Computed values

When RuV2O7 (space group C2/c) is calculated with r2SCAN+rVV10, the volume is 10.2 Å^3/atom.
When Mn2AlO2F3 (space group P-4m2) is calculated with r2SCAN+U, the volume is 11.2 Å^3/atom.
When MgMn22B6 (space group Fm-3m) is calculated with DFT-r2SCAN, the volume is 11.1 Å^3/atom.
When Mg3ZrO5 (space group C2/m) is calculated with r2SCAN+rVV10, the volume is 9.8 Å^3/atom.
When Cr6Pt (space group C2/m) is calculated with DFT-r2SCAN, the volume is 14.9 Å^3/atom.
We ran DFT-r2SCAN on Sr7Al2Ti4V2As2O17 (space group I4/mmm) and found that its volume is 13.1 Å^3/atom.
When BaSrIn2Se5 (space group I4/mcm) is calculated with DFT-r2SCAN, the volume is 31.2 Å^3/atom.
When SrLa2ZnO5 (space group Pnma) is calculated with DFT-r2SCAN, the volume is 15.0 Å^3/atom.
We ran r2SCAN+rVV10 on BiAuO(SO4) (space group P21/c) and found that its volume is 14.7 Å^3/atom.
We ran DFT-r2SCAN on Ga2WN4 (space group R-3) (no spin) and found that its volume is 13.7 Å^3/atom.
When Mn3RuGaSb5 (space group P3m1) is calculated with r2SCAN+rVV10, the volume is 21.7 Å^3/atom.
When TiAuP (space group P21/m) is calculated with r2SCAN+rVV10, the volume is 16.3 Å^3/atom.
We ran DFT-r2SCAN on ZrFeSb (space group F-43m) and found that its volume is 19.6 Å^3/atom.
We ran DFT-PBEsol on NiBe3O (space group P-4m2) and found that its volume is 7.8 Å^3/atom.
We ran DFT-r2SCAN on Mo4B (space group Cmcm) and found that its volume is 13.5 Å^3/atom.
We ran DFT-r2SCAN on Tb2Er2Fe2NiCuC4 (space group P-4m2) and found that its volume is 15.3 Å^3/atom.
We ran r2SCAN+rVV10 on MnZrSe3 (space group P21/m) and found that its volume is 22.8 Å^3/atom.
When Lu6Mo2Fe9Al (space group P-3m1) is calculated with DFT-r2SCAN, the volume is 16.6 Å^3/atom.
We ran DFT-r2SCAN on LaAl2 (space group P42/mmc) and found that its volume is 25.7 Å^3/atom.
We ran DFT-r2SCAN on RuCu3Si3 (space group P-1) and found that its volume is 12.8 Å^3/atom.
We ran r2SCAN+rVV10 on MoAs (space group P-6m2) and found that its volume is 16.0 Å^3/atom.
When AlCO4 (space group P-1) is calculated with r2SCAN+rVV10, the volume is 12.1 Å^3/atom.
We ran DFT-r2SCAN on V2Fe2C (space group P4/nmm) and found that its volume is 11.0 Å^3/atom.
When Al2RhO5 (space group P21/c) is calculated with DFT-r2SCAN, the volume is 9.2 Å^3/atom.
When Cu4WO5 (space group C2) is calculated with DFT-r2SCAN, the volume is 13.0 Å^3/atom.
Experiment gives BaCl2 (Fm-3m) a volume of 32.95 Å³/atom (diffraction). We ran r2SCAN+rVV10 on BaCl2 (space group I41/amd) and found that its volume is 44.4 Å^3/atom.
We ran DFT-r2SCAN on CuCr4VS8 (space group R3m) and found that its volume is 17.6 Å^3/atom.
We ran DFT-r2SCAN on Ba3Sb2P4 (space group P21/c) and found that its volume is 30.7 Å^3/atom.
We ran DFT-r2SCAN on Mo3CrC3 (space group Amm2) and found that its volume is 10.6 Å^3/atom.
We ran r2SCAN+rVV10 on HfSbPS6 (space group P21) and found that its volume is 25.0 Å^3/atom.
We ran DFT-r2SCAN on Ba2CuTe3 (space group P-1) and found that its volume is 37.5 Å^3/atom.
We ran r2SCAN+rVV10 on Mn3Al2SiO10(OH)2 (space group P2/m) and found that its volume is 8.0 Å^3/atom.